| compound | space group | case | theory | remark | result | observed |
|---|---|---|---|---|---|---|
| wurtzite BP | P63mc | -1% biaxial strain in the (0001) plane | DFT-PBE | without LO-TO splitting | maximum zone-center phonon frequency (no LO-TO splitting) 817 cm^-1 | unstrained BP (zinc blende, F-43m): highest zone-centre phonon 794 cm⁻¹ (300 K, Raman scattering) |
| B1 Hg2 | P4_2/mnm | - | DFT-PBEsol | - | density of states within about 0.2 eV of the Fermi energy 0.346 states/eV per atom | - |
| ordered GeS0.5Te0.5 | Cm | - | DFT-r2SCAN | - | effective mass of electrons 0.24 m₀ | - |
| ordered PdIn1.5Al0.5 | Cmmm | - | PET-OMat-S (machine-learned potential) | - | heat of formation -0.41 eV per atom | - |
| Bi1 Se4 V1 | P-6m2 | +1% biaxial strain in the (0001) plane | AM05 | - | net magnetization 0.14 Bohr magnetons per atom | - |
| S1 Se1 W1 | P-6m2 | on the lattice of ReSSe | PBE+D3(BJ) | - | average nearest-neighbor distance 2.459 Å; average distance from the W site to its 6 nearest neighbors 2.459 Å | - |
| ordered Ge0.25Si0.75C | P3m1 | -1% biaxial strain in the (0001) plane | DFT (LDA) | - | mean atomic volume 10.4 Å³/atom | - |
| PtCo2Al6 | P4/mmm | - | SevenNet-l3i5 (machine-learned potential) | - | mean atomic volume 15.7 Å³/atom | - |
| Co2 Rh1 Ru1 | Cmmm | +0.8% biaxial strain in the (001) plane | r2SCAN+rVV10 | doubtful | mean atomic volume 12.8 Å³/atom | - |
| Co2ZrSi2 | I4/mmm | - | SevenNet-l3i5 (machine-learned potential) | - | heat of formation -0.83 eV per atom | - |
| Mo2 Se8 V1 W1 | P-6m2 | +1.5% biaxial strain in the (0001) plane | PBE+D3(BJ) | - | density of states within about 0.4 eV of the Fermi energy 0.164 states/eV per atom; spin polarization near the Fermi level -25.74 %; largest atomic spin magnetic moment 0.820 μB | - |
| Hf1 O6 Ru1 Sr2 | I4/m | -1% biaxial strain in the (001) plane | DFT-PBEsol | - | density of states within about 0.2 eV of the Fermi energy 0.266 states/eV per atom; spin polarization near the Fermi level -93.74 %; largest atomic spin magnetic moment 1.380 μB; strain energy 3.002 meV atom⁻¹; mean in-plane stress σ∥ (positive = tensile) -3.511 GPa | - |
| ordered Ge0.875Si0.125 | P3m1 | -2.25% uniaxial strain along [11-20] | PET-OMAD-S (machine-learned potential) | - | min. optical phonon freq. at Γ (imag. as negative) 48.78 cm^-1 | - |
| Au2 Cu2 In3 Sn1 | Pmm2 | - | DFT-r2SCAN | - | mean atomic volume 19.5 Å³/atom | - |
| Ge2 Sc2 Se2 Te3 | Cm | - | optB88-vdW | - | effective mass of electrons 0.74 m₀ | - |
| Ge1 O6 Ti2 | C2 | - | DFT-PBEsol | doubtful | effective mass of electrons 1.98 m₀ | - |
| tetragonal BaTiO3 | - | +0.5% uniaxial strain along [001] | DFT-HSE06 | - | calculated band gap Eg 3.31 eV | unstrained BaTiO3 (perovskite, P4mm): band gap 3.3 eV (approximate) |
| Hf2 N5 Ti2 V1 | I4/mmm | - | MACE-MPA-0 (machine-learned potential) | - | mean atomic volume 10.5 Å³/atom | - |
| B2 Ir2 Zn1 | I4/mmm | -3.6% biaxial strain in the (001) plane | DFT-PBE | - | mean in-plane stress σ∥ (positive = tensile) -9.655 GPa | - |
| P1 Ta1 | P-6m2 | on the lattice of MoP | DFT-r2SCAN | - | density of states within about 0.2 eV of the Fermi energy 0.148 states/eV per atom | - |
| InCu3O2 | Pmma | - | DFT-PBE | - | length of lattice vector a 7.067 Å; lattice parameter b 5.854 Å; length of lattice vector c 4.660 Å; density ρ 5.813 g/cm³; average nearest-neighbor distance 1.953 Å | - |
| Ti1 W4 | Fmmm | +1.6% biaxial strain in the (001) plane | DFT-PBEsol | - | density of states within about 0.2 eV of the Fermi energy 0.703 states/eV per atom; strain energy 11.36 meV atom⁻¹; mean in-plane stress σ∥ (positive = tensile) 7.111 GPa | - |
| Ge1 O8 Si2 Sn1 | Cmm2 | +1.2% uniaxial strain along [100] | rigid-ion Morse (force field) | - | strain energy 1.581 meV atom⁻¹; longitudinal stress in uniaxial tension (+) or compression (−) 4.392 GPa | - |
| Y1 Zn2 | Fd-3m | on the lattice of HfZn2 | DFT-r2SCAN | - | density of states within about 0.2 eV of the Fermi energy 0.466 states/eV per atom; Voigt–Reuss–Hill shear modulus 69.37 GPa; E_VRH 178.8 GPa; elastic stiffness constant C11 223.8 GPa; elastic stiffness constant C12 99.30 GPa; elastic stiffness constant C44 74.57 GPa | - |
| C1 N1 Ti1 Zr1 | P4/mmm | - | DFT-PBEsol | without LO-TO splitting | maximum zone-center phonon frequency (no LO-TO splitting) 614 cm^-1 | - |
| Al2 Ni1 | I4/mmm | - | MACE-MPA-0 (machine-learned potential) | - | elastic stiffness constant C11 131.8 GPa; elastic stiffness constant C12 133.8 GPa; elastic stiffness constant C13 124.4 GPa; elastic stiffness constant C33 196.0 GPa; elastic stiffness constant C44 96.59 GPa | - |
| Zn3Hg3Se2Te4 | P3m1 | - | PET-MAD-S 1.6 (machine-learned potential) | - | compression modulus 45 GPa | - |
| In3AsSb2 | I4/mmm | -4.5% biaxial strain in the (001) plane, other dimensions held | DFT-PBE | - | strain energy 54.90 meV atom⁻¹; mean in-plane stress σ∥ (positive = tensile) -7.790 GPa | - |
| Cs3 F9 Mn1 Ni2 | P6_3/mmc | - | DFT-r2SCAN | - | net magnetization 0.00 Bohr magnetons per atom | - |
| Al2PAs | P3m1 | +2.4% shear strain between [1-100] and [0001] | GFN1-xTB (tight binding) | - | strain energy 1.023 meV atom⁻¹; τ 0.635 GPa | - |
| ordered W0.5Mo0.5Se2 | - | nanosheet | HSE06@PBE | - | VBM depth below vacuum 5.36 eV | - |
| Se5 Sn3 Te1 | P3m1 | - | r2SCAN+rVV10 | - | mean atomic volume 27.3 Å³/atom | - |